Computed values

Al substituting for Si in 2H-SiC [P63mc] (under -0.5% of biaxial strain in the (0001) plane, 25% Al) was studied in LDA (remark: doubtful), where its net spin moment of the cell equals 0.001 μB and its largest spin moment on one atom equals 0.000 μB.
monoclinic Mo3ReS4Te4 [Pm, No. 6] was studied in PBE+D3(BJ), where its density of states within about 0.4 eV of the Fermi level equals 0.250 states/eV per atom.
A neutral oxygen vacancy defect (next to 1 Ge and 2 Sn) in orthorhombic ordered Sn0.5Ge0.5O2 [Cmmm, No. 65] (24-atom supercell, referenced to the pure elements) was studied in MACE-MPA-0 (machine-learned potential), where its defect formation energy equals 4.08 eV.
trigonal ordered Si0.5Ge0.5 (11-20) [P3m1, No. 156] (slab thickness 4.0 Å, H-passivated) was studied in LDA, where its computed band gap equals 2.04 eV. Measurements on Si0.5Ge0.5 (alloy, amorphous) find an optical gap of 1.45 eV (film, hydrogenated a-Si,Ge:H, about 50 at.% Ge, glow discharge, Tauc plot).
A 2D sheet of molybdenum trioxide-II (number of layers: 1) was studied in PBE, where its ionization energy equals 8.45 eV. As measured, MoO3 (Pnma) has an ionisation energy of 9.5 eV.
A neutral zinc vacancy defect in rhombohedral ordered Mg0.5Zn0.5O [R-3m, No. 166] (biaxially strained by -3% in the (0001) plane ({111} in cubic notation), cell of 28 atoms) was studied in r²SCAN (remark: doubtful: the moment doesn't fit the electron count, so bands are partly filled on this k-mesh), where its net spin moment of the cell equals 1.696 μB and its largest spin moment on one atom equals 0.112 μB.
monoclinic ordered In0.5Sc0.5N (010) [Cm, No. 8] (8.9 Å thick layer) was studied in PBE0, where its ionization energy equals 5.38 eV.
Ge2Sc2SeTe4 [Cm] was studied in PBEsol, where its volume equals 26.9 Å³/atom.
Co substituting for Na in rock-salt NaF [Fm-3m] (1 in 16) was studied in PBE, where its lattice constant a equals 4.679 Å, its mean distance from the doped site to its 6 nearest neighbours equals 2.306 Å and its change in volume per atom equals -0.959 %.
Within PBEsol, orthorhombic TiHf2NbSi4 [Pmmm, No. 47] is found to have a density of states within about 0.4 eV of the Fermi level of 0.505 states/eV per atom.
A 2D sheet of alpha-tin monoxide [P4/nmm, No. 129] (3-layer slab) was studied in PBEsol, where its ionization energy equals 4.39 eV. Experimentally, SnO (P4/nmm) has an ionisation energy of 4.65 eV (film, p-type, measured in air, photoelectron spectroscopy in air).
hexagonal ordered Sr0.75Ca0.25 [P63/mmc, No. 194] was studied in LDA, where its computed band gap equals 0.00 eV.
orthorhombic TiTaW2 (010) [Cmm2, No. 35] (9.0 Å thick layer) was studied in r²SCAN (remark: doubtful: it includes the strain energy of another functional's geometry), where its surface energy equals 2.79 J/m2.
Within MACE-MPA-0 (machine-learned potential), trigonal PtNiAl3 (11-20) [P3m1, No. 156] (4.1 Å thick layer) is found to have a surface energy of 1.38 J/m2.
Mg6TeSe5 [P31m] was studied in PBEsol, where its computed band gap equals 2.40 eV.
orthorhombic BaBiO2Cl (100) [Cmcm, No. 63] (8.7 Å thick layer) was studied in r²SCANh, where its computed smallest direct gap equals 2.723 eV. When bulk BaBiO2Cl (Cmcm) is measured, the band gap is 3.71 eV (powder, UV-vis diffuse reflectance).